First-principles data

GeSi₂C₂Sn (space group I4̄m2), Vac_C[0] center, cell size N_atoms = 30 | DFT-PBEsol | density of states within about 0.4 eV of the Fermi level 0.223 states/eV per atom
B2CSe (space group R3m) | r2SCAN+rVV10 (remark: doubtful: it includes the strain energy of another functional's geometry) | energy of formation 0.2 eV per atom
InTe (space group P6₃/mmc) | MACE-MPA-0 (machine-learned potential) | volume 32 Å³ per atom [experiment: InTe (Fm-3m): volume = 29.22 Å³/atom (diffraction)]
YCl (space group R3̄m), 2D form, 1-layer | r2SCAN+D3(BJ) | work function 4.7 eV